Computed values

Crystal & Space group & System & Method & Remark & Result & measured \\
\hline
palladium dioxide & I41/amd & - & CHGNet 0.3.0 (machine-learned potential) & - & volume 13.1 Å³/atom & - \\
In4Ga3BN8 & Pm & - & PET-OMat-S (machine-learned potential) & - & volume 13.0 Å³/atom & - \\
CdZnNb2Se7 & C2 & - & DFT-PBEsol & - & formation energy -0.41 eV/atom & - \\
iron palladium & R-3m & at 3 GPa & EAM (force field) & - & volume 13.1 Å³/atom & - \\
LaCoAl2 & Cmmm & +1% biaxial strain parallel to (001) & DFT-PBE & - & lattice constant a 4.312 Å; lattice constant b 18.21 Å; lattice constant c 4.168 Å; density 5.108 g/cm³; mean distance to the nearest neighbour 2.660 Å; shortest distance from Al to its first shell of neighbours 2.445 Å & - \\
Al2PAs & P-4m2 & [100], [001] shear strain component = +1.8% & PET-MAD-S 1.6 (machine-learned potential) & - & lowest optical phonon at the zone centre (negative if imaginary) 127.6 cm⁻¹ & - \\
Al4HfGeSi2O14 & Cm & - & DFT (r2SCAN) & - & mean electron effective mass 0.52 m_e & - \\
GaB3N2P2 & Imm2 & +0.8% biaxial strain in the (010) plane & PBE+D3(BJ) & - & longest distance from N to its first shell of neighbours 1.668 Å; strain normal to the (010) plane -1.136 % & - \\
Ti3VC2N2 & Cm & - & PET-MAD-S 1.6 (machine-learned potential) & - & formation energy -1.40 eV/atom & - \\
HfMoTe4 & Pmn21 & - & LDA (VWN) & - & density of states within about 0.4 eV of the Fermi level 0.539 states/eV per atom & - \\
Pt3Hg & Pm-3m & - & DFT-PBEsol & without LO-TO splitting & highest zone-center phonon frequency 176 cm-1 & - \\
Ga2AlP2As & P3m1 & -2.4% biaxial strain parallel to (0001) & DFT-PBE & - & lattice constant a 3.852 Å; lattice constant c 19.56 Å; density 4.007 g/cm³; mean distance to the nearest neighbour 2.376 Å; shortest distance from Al to its first shell of neighbours 2.367 Å; longest distance from Al to its first shell of neighbours 2.471 Å & - \\
AlBNAs & R3m & - & DFT-PBEsol & - & density 4.248 g/cm³; mean distance to the nearest neighbour 1.791 Å; lattice constant a 3.249 Å; lattice constant c 16.26 Å; mean distance from the As site to its 3 nearest neighbours 2.048 Å & - \\
AlSb & F-43m & -3% uniaxial strain along [111] & DFT-PBE & - & volume 29.7 Å³/atom & unstrained AlSb (F-43m): volume 28.86 Å³/atom (diffraction) \\
HfWN & Cm & - & AM05 & doubtful: it includes the strain energy of another functional's geometry & formation energy -0.84 eV/atom & - \\
KNaSbNbO6 & F-43m & +3% biaxial strain parallel to (110) & DFT-PBEsol & - & theoretical smallest direct gap 1.771 eV & - \\
TiRuO4 & P21/c & at 5 GPa & DFT-PBE & - & net magnetic moment 0.08 μB/atom & - \\
nickel monoaluminide & R-3m & - & DFT (r2SCAN) & - & density of states within about 0.2 eV of the Fermi level 0.390 states/eV per atom; mean Fermi velocity 6.488 10⁵ m/s & - \\
In2SiGeO7 & Cm & - & MACE-MPA-0 (machine-learned potential) & - & volume 12.9 Å³/atom & - \\
Cd2SSe & P3m1 & +3% biaxial strain parallel to (11-20) & DFT-PBE & - & theoretical band gap 0.38 eV & - \\
orthorhombic zinc silicon nitride & - & - & DFT (LDA) & - & formation energy -1.35 eV/atom & - \\
Nb3TaSi8 & C222 & - & PET-OMat-S (machine-learned potential) & - & volume 14.8 Å³/atom & - \\
Ti3CoSi4 & Pm & - & MACE-MPA-0 (machine-learned potential) & - & lowest optical phonon at the zone centre (negative if imaginary) 109.0 cm⁻¹ & - \\
β-sodium disulfide & - & - & PET-OMat-S (machine-learned potential) & - & formation energy -0.85 eV/atom & formation enthalpy -398 kJ/mol for Na2S2 (powder, 298.15 K, experimental value quoted from the National Bureau of Standards tables) \\